Computed values

SnGe5 (P3m1), at 3 GPa / PBE / volume 24.7 Å³ per atom
defect chalcopyrite cadmium aluminum selenide (I-4, no. 82) / PBEsol+D3(BJ) / calculated band gap 2.00 eV; vs experimental value: band gap = 3.08 eV (13 K, optical energy gap)
Cl4 Cu1 Zn1 (P-4m2, no. 115), -2.25% biaxial strain in the (001) plane / PBE+D3(BJ) / strain normal to the (001) plane 2.971 %
SrCo2V2O8 (R-3) / PBE+U / lattice constant a 5.105 Å / lattice constant c 21.87 Å
Li3Cr2SbO6 (C2/m) / PBE+U / largest spin moment on one atom 3.710 μB
Mn2 O1 Te1 (P3m1, no. 156) / PBE / magnetic moment 2.14 μB per atom
SrPb3 (Pm-3m) / PBE / volume 32.1 Å³ per atom; vs experimental value: SrPb3 (P4/mmm): volume = 30.84 Å³/atom (diffraction)
Fe1 Mn1 Pt2 (Pmmm, no. 47), -1.6% uniaxial strain along [010] / PBE / density of states within about 0.4 eV of the Fermi level 0.635 states/eV per atom / largest spin moment on one atom 3.575 μB / energy relative to the unstrained cell 2.121 meV/atom / uniaxial stress, positive in tension -2.685 GPa
Al1 Ga4 In1 P6 (Cm, no. 8), +1.5% biaxial strain in the (100) plane, other dimensions held / PET-OMAD-S (machine-learned potential) / energy relative to the unstrained cell 5.210 meV/atom / mean in-plane stress, positive in tension 2.563 GPa
Ga3GdO6 (Cm) / PBEsol / electron effective mass 0.26 electron masses
monoclinic zinc tungsten oxide, +1% biaxial strain in the (001) plane / PBE / lattice constant a 4.786 Å / lattice constant b 5.877 Å / lattice constant c 4.940 Å / density 7.489 g/cm³ / mean distance to the nearest neighbour 1.894 Å / shortest distance from W to its first shell of neighbours 1.814 Å; vs experimental value: ZnWO4 (P2/c): a = 4.689 Å (single crystal, 293 K, single-crystal X-ray diffraction, on the paper's own axes); unstrained ZnWO4 (P2/c): density = 7.8 g/cm³ (experimental density)
C2 Pb1 Zn1 Zr4 (P-6m2, no. 187) / PBE / volume 17.9 Å³ per atom
PrRe2Fe6Ni4 (Immm) / PBE (remark: 4f levels left out) / calculated gap between filled and empty bands at the mesh's k-points, which can be wider than the band gap (0 if under 0.1 eV) 0.00 eV
ordered In0.5Ga0.5P (Pmmn, no. 59) / PBEsol / density of states within about 0.2 eV of the Fermi level 0.475 states/eV per atom
B7 In1 N8 (Cm, no. 8) / PBE+D3(BJ) / formation energy -0.87 eV per atom
I1 Na1 Si1 Sr2 (P4mm, no. 99) / PBEsol / volume 42.0 Å³ per atom
Co3 Pd1 (C2/m, no. 12), spins ferromagnetic / RPBE (remark: doubtful: it includes the strain energy of another functional's geometry) / formation energy 0.11 eV per atom
C1 Si11 (P3m1, no. 156) / PBEsol / formation energy 0.16 eV per atom
Cd3S2Se (C2/m), -3.6% biaxial strain in the (001) plane / PET-MAD-S 1.6 (machine-learned potential) / volume 20.3 Å³ per atom
Co4 Ge1 O8 V1 (P1, no. 1) / PBE+U / volume 10.7 Å³ per atom
ordered Hf0.5Ti0.5Ge (Cmmm, no. 65) / PBEsol / volume 16.9 Å³ per atom
Ni1 Pd3 Pt1 Si5 (P4mm, no. 99) / PBE / formation energy -0.25 eV per atom
ordered Hf0.5Zr0.5O2 (Pc, no. 7), +2.4% uniaxial strain along [010] / GW (G₀W₀@PBE) / calculated band gap 5.64 eV
ordered Hf0.5Ti0.5Si2 (Amm2, no. 38), -3% biaxial strain in the (001) plane / PBE / volume 14.8 Å³ per atom
SnHgTiTe4 (R3m) / vdW-DF-C09 / magnetic moment 0.05 μB per atom
Cl2 F1 Li3 (I4/mmm, no. 139) / SevenNet-0+D3(BJ) (machine-learned potential) / elastic constant C44 26.02 GPa / Poisson's ratio (Hill average) 0.210 / longitudinal speed of sound in a polycrystal 5.466 km/s / transverse speed of sound in a polycrystal 3.312 km/s / elastic Debye temperature 453.5 K
greenockite (cadmium monosulfide) / PET-OMAD-S (machine-learned potential) (remark: without LO-TO splitting) / highest zone-center phonon 294 cm⁻¹; vs experimental value: CdS (F-43m): highest zone-centre phonon = 246 cm⁻¹ (film, 4.1 nm, 100 K, in situ resonant Raman)
LiInSe2 (Pna21) / HSE06@PBE / calculated band gap 2.51 eV; vs experimental value: band gap = 2.85 eV
Ga1 In1 O3 (R3c, no. 161), +0.8% biaxial strain in the (11-20) plane / r2SCAN / strain normal to the (11-20) plane -0.629 %
O8 Ti3 W1 (P2/m, no. 10), +1.5% shear strain between [010] and [001] / PET-OMat-S (machine-learned potential) / energy relative to the unstrained cell -0.333 meV/atom / shear stress 0.678 GPa
Al1 As1 Bi1 In1 (P3m1, no. 156) / WC / density of states within about 0.2 eV of the Fermi level 0.173 states/eV per atom / mean Fermi velocity 3.295 10⁵ m/s
Al4 Co2 Pt1 Ru1 (Cmmm, no. 65), -1.5% biaxial strain in the (001) plane / r2SCAN / density of states within about 0.2 eV of the Fermi level 0.301 states/eV per atom